## CuCdAlO3 (P3m1)
r2SCAN results
volume per atom: 10.6 Å³ per atom

## Sr2InTaO6 (I4/m)
PBEsol results
volume per atom: 13.4 Å³ per atom
experiment: volume 13.68 Å³/atom (diffraction)

## FeCu3 (P4/mmm), +1.2% biaxial strain in the (001) plane
EAM (force field) results
volume per atom: 12.0 Å³ per atom

## Fe3Mn4Pd3Pt2 (P2/m)
PET-OMat-S (machine-learned potential) results
remark: not the ground state
volume per atom: 14.1 Å³ per atom

## Ba2GaO6Ta (P4/mmm)
TPSS results
volume per atom: 13.4 Å³ per atom

## Ba4Ti3O10 (Cmce), +2.4% uniaxial strain along [010]
rigid-ion Morse (force field) results
remark: doubtful
volume per atom: 14.0 Å³ per atom

## Br6CeLa (P-6), ε_[11-20] = +2%, uniaxial
PBE results
volume per atom: 32.4 Å³ per atom

## GeSi (P3m1)
Tersoff (force field) results
volume per atom: 21.3 Å³ per atom